DFT results

r2SCAN gives RuIrGa2 intermetallic (P4/mmm, no. 123) a formation energy from the elements of -0.4 eV atom⁻¹. MACE-MPA-0 (machine-learned potential) predicts that LaAg2Al2 (I4/mmm) (remark: without LO-TO splitting) has an ω_max(Γ) of 296 cm^-1. LDA gives ZrHf4S9Te (P3m1, no. 156) (remark: doubtful: it includes the strain energy of another functional's geometry) a formation energy from the elements of -1.6 eV atom⁻¹. HSE06 predicts that MgRbH2F (P4/mmm, no. 123) (+2.25% uniaxial strain along [110], other dimensions held) has a calculated band gap of 3.7 eV. SevenNet-l3i5 (machine-learned potential) predicts that CaPdSn intermetallic (P4/nmm, no. 129) has a cell volume per atom of 25 Å³/atom. LDA gives At2Cl (C2) a formation energy from the elements of -0.4 eV atom⁻¹. PBEsol predicts that BeCdZn2Te4 (P-4m2) has an εs of 11. PBEsol gives In4N3As (P3m1, no. 156) a lowest q = 0 optical phonon frequency ν_opt (minus sign if imaginary) of 33.12 cm^-1. PBEsol+DMFT predicts that TiCuCoAl intermetallic (F-43m, no. 216) has a largest long-lived d-shell local moment in the paramagnetic state of 0.332 μ_B, an instantaneous d-shell moment (maximum over sites) of 1.617 μ_B and a quasiparticle mass enhancement of 1.344. HSE06 predicts that ZnTl2SiSe4 (I-42m) has a calculated band gap of 1.1 eV. SevenNet-0 (machine-learned potential) gives ScGaCO (R-3m) a bulk modulus of 150 GPa. PBEsol gives Na2LiRhH6 (P-3m1) (+1.6% biaxial strain in the (0001) plane, other dimensions held) a lowest q = 0 optical phonon frequency ν_opt (minus sign if imaginary) of 128.4 cm^-1. r²SCAN+rVV10 predicts that Al3Cu2NiZrY2 (Amm2, no. 38) has a formation energy from the elements of -0.5 eV atom⁻¹. r2SCAN predicts that yttrium gallium germanide (YGa2Ge2) (P-3m1, no. 164) (on the lattice of YAl2Ge2) has an average nearest-neighbor distance ⟨dNN⟩ of 2.614 Å and a ⟨dNN⟩ (Ga site, 4-fold coordination) of 2.531 Å. r2SCAN gives Ta2Pd intermetallic (I4/mmm, no. 139) a calculated band gap of 0.0 eV. HSE06 predicts that Ag4Hg intermetallic (Immm, no. 71) has a formation energy from the elements of 0.0 eV atom⁻¹. PBEsol predicts that Ba2SrAs2 (P-3m1) has a cell volume per atom of 35 Å³/atom. optB86b-vdW gives ytterbium silver platinum antimonide (Yb4Ag3PtSb4) (P-43m, no. 215) (remark: doubtful) a DOS near EF (about ±0.4 eV) of 0.328 states/eV per atom. In experiments on BiInSe3 (alloy, R-3m), the band gap is 0.85 eV (film, optical). HSE06 predicts that bismuth indium selenide (BiInSe3) (P21/m, no. 11) has a calculated band gap of 1.3 eV. r²SCAN+SOC gives Al4PAs3 (C2/m, no. 12) a DOS near EF (about ±0.4 eV) of 0.302 states/eV per atom. HSE06 predicts that α′-InAg3 (+3.38% shear strain between [001] and [110]) (remark: without LO-TO splitting) has an ω_max(Γ) of 148 cm^-1. SCAN+rVV10 gives CsNaCdTe2 (I-4m2) an effective mass of electrons of 0.19 mₑ. r²SCAN+D3(BJ) gives Mo2O2Br7Cl (P1, no. 1) a formation energy from the elements of -1.1 eV atom⁻¹. HSE06 gives La4Hg3Zn intermetallic (P4/mmm, no. 123) (at 8 GPa) a cell volume per atom of 26 Å³/atom. PET-MAD-S 1.6 (machine-learned potential) predicts that AgBSe2 (Cc, no. 9) (at 2 GPa) (remark: without LO-TO splitting) has an ω_max(Γ) of 830 cm^-1. r²SCAN+SOC predicts that Nb4B2SnTe (P-6m2, no. 187) has a cell volume per atom of 17 Å³/atom. r2SCAN gives magnesium lead zinc selenide (MgPbZnSe3) (P3m1, no. 156) an effective mass of electrons of 0.62 mₑ. rSCAN gives hafnium zirconium nitride (HfZr3N4) (Pmmm, no. 47) (remark: doubtful: it includes the strain energy of another functional's geometry) a formation energy from the elements of -2.0 eV atom⁻¹. PET-OMat-S (machine-learned potential) predicts that RuNi2Ag intermetallic (R-3m, no. 166) has a cell volume per atom of 13 Å³/atom. HISS+SOC predicts that AgCuAl2 intermetallic (I-4m2, no. 119) (on the lattice of AgCuZn2) has a DOS near EF (about ±0.2 eV) of 0.274 states/eV per atom and a mean Fermi speed of 10.73 10⁵ m/s. HSE12 gives HfZrSe2Te2 (P2/m, no. 10) (on the lattice of ZrTiSe2Te2) a calculated band gap of 0.0 eV. HSE06 predicts that barium strontium lead telluride (BaSrPb4Te6) (C2/m, no. 12) has a calculated direct band gap of 1.829 eV.